{"compound": "Ca3CoRhO6", "space_group": "R-3c", "method": "HSE06", "computed bandgap [eV]": 1.55}
{"compound": "SrPd4Si", "space_group": "P6/mmm", "system": "(0001) surface", "method": "r²SCAN", "surface energy γ [J/m2]": 1.18}
{"compound": "ZnGa2GeAs4", "space_group": "I-42m", "method": "HSE06", "computed bandgap [eV]": 1.18}
{"compound": "Fe5Co3", "space_group": "Im-3m", "system": "(211) surface", "method": "r²SCAN", "surface energy γ [J/m2]": 2.91}
{"compound": "YV6Sn6", "space_group": "P6/mmm", "method": "the RPA on the bulk modulus (on r2SCAN's orbitals)", "B0 (RPA) [GPa]": 125}
{"compound": "Sr2IrN2", "space_group": "I4/mmm", "method": "PBEsol+DMFT at 600 K, paramagnetic", "ratio of the DMFT effective mass to the band mass": 1.24, "Sommerfeld constant per formula unit calculated within DMFT [mJ/(mol K²)]": 13.3, "instantaneous local moment from dynamical mean-field theory [Bohr magnetons]": 1.301, "long-lived local magnetic moment (DMFT) [Bohr magnetons]": 0.29, "Eg (DMFT, paramagnetic) [eV]": 0.0}
{"compound": "Mg2TeO5", "space_group": "C2/c", "method": "HSE06", "computed smallest direct band-gap energy Eg,dir [eV]": 4.56}
{"compound": "MgRh2Ge", "space_group": "Fm-3m", "method": "the RPA on formation and cohesion (on r2SCAN's orbitals)", "E_coh (RPA) [eV atom⁻¹]": 4.76, "energy of formation from the elements within the RPA [eV atom⁻¹]": -0.62}
{"compound": "BaAs2P", "space_group": "C2/m", "method": "r2SCAN+rVV10", "formation energy from the elements [eV atom⁻¹]": -0.80}
{"compound": "InGaO3 II", "method": "HSE06", "computed bandgap [eV]": 3.34, "experiment": "InGaO3 (β-Ga2O3 type, C2/m): band gap 3.3 eV (approximate)"}
{"compound": "Sc6Sb5Se", "space_group": "C2/m", "method": "r²SCAN", "electronic DOS at the Fermi energy normalised by its emptier-side mean": 1.08, "average electronic DOS on the emptier side of EF [per eV per atom]": 0.21}
{"compound": "bixbyite-type thulium(III) sulfide", "method": "r²SCAN", "remark": "4f moments left out", "total magnetic moment per atom [Bohr magnetons per atom]": 0.00}
{"compound": "Cd3SiO5", "space_group": "P4/nmm", "system": "(201) surface", "method": "r²SCAN", "surface energy γ [J/m2]": 1.07}
{"compound": "Nb2Cr2C3", "space_group": "C2/m", "method": "r²SCAN", "atomic volume [Å³/atom]": 11.1}
{"compound": "cesium hexachlorocerate(IV)", "space_group": "Fm-3m", "method": "r²SCAN", "modulus of rigidity (G) [GPa]": 5, "E [GPa]": 14}
{"compound": "LaCuNb2O7", "space_group": "P4/mmm", "method": "r²SCAN", "atomic volume [Å³/atom]": 16.0}
{"compound": "Mg4ZnS5", "space_group": "R3m", "method": "G0W0 from r2SCAN", "minimum direct G0W0 band gap (r2SCAN starting point) [eV]": 4.47, "minimum direct gap minus fundamental gap from G0W0 on top of r2SCAN [eV]": 0.00}
{"compound": "silver copper sulfide", "space_group": "Cmcm", "method": "r2SCAN+rVV10", "atomic volume [Å³/atom]": 17.8, "experiment": "volume 18.00 Å³/atom (diffraction)"}
{"compound": "Sr3ZnAs2O9", "space_group": "P-3m1", "method": "r2SCANh", "total magnetic moment per atom [Bohr magnetons per atom]": 0.00}
{"compound": "CaCu3Pt4O12", "space_group": "Im-3", "method": "r²SCAN", "largest local moment [Bohr magnetons]": 0.61, "magnetisation μ0M [T]": 0.00, "ferromagnetic stabilization energy relative to the lowest competing magnetic order [meV per magnetic atom]": -8}
{"compound": "Cs2CdSnTe4", "space_group": "I-42m", "method": "r2SCAN+rVV10", "modulus of rigidity (G) [GPa]": 11, "E [GPa]": 27}
{"compound": "TlV4O8", "space_group": "Cm", "method": "r2SCAN+U", "bulk elastic modulus [GPa]": 155}
{"compound": "Na2MnTiS4", "space_group": "P2/m", "system": "(010) surface", "method": "r²SCAN", "work function [eV]": 4.50}
{"compound": "Mn2Pb", "space_group": "Cmcm", "method": "r²SCAN", "total magnetic moment per atom [Bohr magnetons per atom]": 0.00}
{"compound": "HgSO4·H2O", "space_group": "Pna2_1", "method": "r2SCAN+rVV10", "atomic volume [Å³/atom]": 10.4}
{"compound": "PrTiN2", "space_group": "R-3m", "system": "(10-11) surface", "method": "r²SCAN", "surface energy γ [J/m2]": 1.05}
{"compound": "SrMg3Si4O12", "space_group": "C2", "method": "r²SCAN", "total magnetic moment per atom [Bohr magnetons per atom]": 0.00}
{"compound": "FeAl5", "space_group": "I4/mcm", "system": "double counting: fixed, kelvin: 600", "method": "r2SCAN+DMFT at 600 K with a fixed double counting, paramagnetic", "Eg (DMFT, paramagnetic) [eV]": 0.0}
{"compound": "Sr3CrN3", "space_group": "P6_3/m", "method": "r²SCAN", "atomic volume [Å³/atom]": 19.6}
{"compound": "TiTaTe4", "space_group": "P-3m1", "method": "r2SCAN+rVV10", "resistivity scaling figure of merit ρ0 × λ [10⁻¹⁶ Ω m²]": 20.6, "ρ × λ (best axis) [10⁻¹⁶ Ω m²]": 14.8, "resistivity times electron mean free path along the axis where the product is largest [10⁻¹⁶ Ω m²]": 95.9, "charge-current spin polarization Pj (majority spin positive) [%]": 0.00}
{"compound": "SmHI2", "space_group": "P6_3/mmc", "method": "rev-vdW-DF2", "remark": "4f levels left out", "electron affinity of the freestanding monolayer [eV]": 3.057}
{"compound": "Ag2InBSe4", "space_group": "I-4", "method": "r2SCAN+rVV10", "total magnetic moment per atom [Bohr magnetons per atom]": 0.00}